Computed values

TASK run on K2HgSiTe4 (space group No. 121), Hg-site In, sublattice concentration 1/4 finished: calculated max. energy gap near EF = 1.462 eV, calculated energy gap between occupied and unoccupied states = 0.000 eV
HISS run on LaTiP2O8 (space group C2) (remark: doubtful) finished: calculated max. energy gap near EF = 4.716 eV
DFT-HSE06 run on In8SeS7 (space group Pm), As substituting for S (site 4 of 7), 1 in 14 finished: calculated max. energy gap near EF = 1.098 eV, calculated energy gap between occupied and unoccupied states = 0.000 eV
DFT-r2SCAN run on Rb2CaMgSb2 (space group No. 115), neutral Mg-on-Ca antisite defect, 24-atom simulation cell finished: calculated max. energy gap near EF = 1.597 eV, calculated energy gap between occupied and unoccupied states = 1.597 eV
HISS run on AgNCO (space group No. 63), O-site Cl, with 8.33% chlorine finished: calculated max. energy gap near EF = 3.164 eV, calculated energy gap between occupied and unoccupied states = 0.265 eV, largest local magnetic moment (spin contribution) = 0.274 μB [measured: undoped AgNCO (Cmcm): optical gap = 4.0 eV (optical)]
DSH run on YAgHfS4 (space group No. 74), neutral Y-site vacancy, 28-atom simulation cell (remark: doubtful: the moment doesn't fit the electron count, so bands are partly filled on this k-mesh) finished: calculated max. energy gap near EF = 1.258 eV, calculated energy gap between occupied and unoccupied states = 0.000 eV, cell spin magnetic moment = 1.998 μB, largest local magnetic moment (spin contribution) = 0.218 μB
DFT-r2SCAN run on CdZn2S3 (space group Cm), neutral S vacancy (site 6 of 6), 36-atom cell finished: calculated max. energy gap near EF = 2.378 eV, calculated energy gap between occupied and unoccupied states = 2.378 eV
DFT-PBEsol run on Sr2AlNbO6 (space group Fm-3m), Lu substituting for Sr, 1 in 8 finished: calculated max. energy gap near EF = 3.287 eV, calculated energy gap between occupied and unoccupied states = 0.000 eV